First-principles data

Within HSE06+D3, AgBiSeBr2 (space group Pnma) is found to have a formation energy of -0.52 eV/atom. Within r2SCAN meta-GGA, Ba2CO6Te (space group Pm, No. 6) is found to have a density of 4.97 g/cm³ and a cohesive energy of 5.35 eV/atom. Within r2SCAN meta-GGA, NiFeSi2 (space group R3, No. 146) is found to have a density of 6.57 g/cm³, an energy above competing phases of -12 meV/atom, a cohesive energy of 5.05 eV/atom and a states at Fermi level of 0.16 per eV per atom. Within r2SCAN meta-GGA, NbTa2Br7 (space group I4/mmm, No. 139) is found to have an electronic permittivity by r2SCAN of 5.15. Within r2SCAN meta-GGA, Mn4CsAs3 (space group P4/mmm, No. 123) is found to have a largest atomic moment of 3.99 μB, a magnetisation of 0.00 T and a lead of parallel spins over the best other order of -387 meV per magnetic atom. KMn3O6 (space group P21/m) (pH: 7) was studied in a Pourbaix diagram (r2SCAN, with tabulated energies of ions and oxides), where its driving force to decompose in water at pH 7 and 1.23 V equals 0.09 eV per atom, its share of its atoms other than O and H that dissolve or leave as gas at pH 7 and 1.23 V equals 25 % and its volume of the solids with oxygen that it turns into at pH 7 and 1.23 V, over its own equals 0.6. Within r2SCAN+U, WAlF6 (space group C2/m, No. 12) is found to have a net magnetic moment of 0.38 μB/atom. Within r2SCAN meta-GGA, GaBe3Sc2 (space group R-3m, No. 166) is found to have a formation energy of -0.24 eV/atom. Cr2ScRbO8 (space group C2/m, No. 12) was studied in r2SCAN meta-GGA, where its density equals 2.94 g/cm³, its energy above competing phases equals -70 meV/atom and its cohesive energy equals 5.25 eV/atom. ZnBaGeO4 (space group P6_3, No. 173) was studied in HSE06 hybrid DFT, where its computed band gap equals 4.81 eV. Within r2SCAN+D4, As2TeSeS (space group P1) is found to have a formation energy of -0.05 eV/atom. As measured, GaTiCo2 (Fm-3m) has a volume of 12.50 Å³/atom (diffraction). L21 GaTiCo2 was studied in GGA-PBE, where its volume equals 12.4 Å³/atom.